| Crystal | Symmetry | Case | Theory | Result | experimental value |
|---|---|---|---|---|---|
| GaInPAs | Pmm2 | at 1 GPa | HSE06 hybrid DFT | maximum first-shell bond length around phosphorus 2.532 Å; ΔV/V_0 -1.361 % | - |
| Ge₄Se₃Te | Pm, #6 | - | r2SCAN meta-GGA | CBM effective mass 0.24 m₀ | - |
| SrCaFeN₂ | C2/m, #12 | ε_[100] = -0.75%, uniaxial | HSE06 hybrid DFT | calculated direct band gap 2.227 eV; largest local magnetic moment (spin contribution) 3.220 μB; energy relative to the unstrained structure 0.153 meV per atom; uniaxial stress (+ tensile, − compressive) -0.309 GPa | - |
| calcium hydride (CaH₂) | Fm3̄m, #225 | - | HSE06+BSE | index of refraction n at a wavelength of 589 nm accounting for electron-hole attraction 2.308 | - |
| In₃AsSb₂ | Cm, #8 | ε_[010] = +1.6%, uniaxial | DFT (PBEsol) | V/N 25.4 Å³/atom | - |
| Ca2Cu3AlGe4 | P-4m2 | - | PET-OMat-S (machine-learned potential) | VRH shear modulus G 35.59 GPa; Hill-averaged Young's modulus 92.06 GPa; elastic constant C11 107.3 GPa; elastic constant C12 48.45 GPa; elastic constant C13 57.30 GPa; elastic constant C33 133.8 GPa | - |
| LaAg2BiS4 | P2/m | - | HSE06 hybrid DFT | calculated E_g 1.34 eV | - |
| Ru₄CuAl₃ | R3̄m, #166 | - | BLYP | calculated E_g 0.00 eV | - |
| Nb₃V₅Ni | Imm2, #44 | - | PET-OMat-S (machine-learned potential) | VRH shear modulus G 29.45 GPa; Hill-averaged Young's modulus 83.64 GPa; ν (Hill average) 0.420; isotropic aggregate V_P 5.392 km s⁻¹; polycrystalline shear wave velocity 2.000 km s⁻¹; Debye temperature from elastic constants 275.1 K | - |
| cobalt distannide (CoSn₂) | I4/mcm, #140 | (100) in-plane biaxial strain of -0.8% | r2SCAN meta-GGA | V/N 17.8 Å³/atom | unstrained CoSn2 (I4/mcm): volume = 18.42 Å³/atom (diffraction) |
| NaPrRuH₆ | F4̄3m, #216 | - | r2SCAN meta-GGA | net spin moment 0.22 μB/atom | - |
| lead hafnate (PbHfO₃) | I4/mcm, #140 | - | r²SCANh | calculated E_g 3.30 eV | PbHfO3 (perovskite, Pbam): band gap = 3.4 eV (optical measurement) |